r²SCAN predicts that Ti4NbFe5 in P4/mmm has a log moment slope with log volume of 4.87 and a hydrostatic bulk modulus of 187 GPa.
r²SCAN predicts that CaCo2In5 in Immm has a log moment slope with log volume of 2.88 and a hydrostatic bulk modulus of 56.9 GPa.
r²SCAN gives Mn2MoAl in Fm-3m a log moment slope with log volume of 1.10 and a hydrostatic bulk modulus of 132 GPa.
r²SCAN predicts that Pd2VSe4 in C2/m has a log moment slope with log volume of 1.29 and a hydrostatic bulk modulus of 79.4 GPa.
r²SCAN gives Ce2O2S in P-3m1 a log moment slope with log volume of 0.13 and a hydrostatic bulk modulus of 100 GPa.
r²SCAN gives Ti8CN2 in C2/m a log moment slope with log volume of 13.5 and a hydrostatic bulk modulus of 161 GPa.
r²SCAN gives TiCoRuZn in P4mm a log moment slope with log volume of 2.45 and a hydrostatic bulk modulus of 178 GPa.
r²SCAN predicts that CeCu2In in Fm-3m has a log moment slope with log volume of 1.52 and a hydrostatic bulk modulus of 79.8 GPa. As measured, it has a bulk modulus of 97 GPa (295 K, powder X-ray diffraction under pressure).
r2SCAN+rVV10 gives VTeSe in C2/m a log moment slope with log volume of 0.39 and a hydrostatic bulk modulus of 30.0 GPa.
r²SCAN gives Hf2V3Al in R-3m a log moment slope with log volume of 4.06 and a hydrostatic bulk modulus of 110 GPa.
r2SCAN+rVV10 predicts that EuAgBi in P6_3/mmc has a log moment slope with log volume of -0.02 and a hydrostatic bulk modulus of 39.3 GPa.
r2SCAN+rVV10 predicts that MnCrS4 in C2/m has a log moment slope with log volume of 0.53 and a hydrostatic bulk modulus of 43.2 GPa.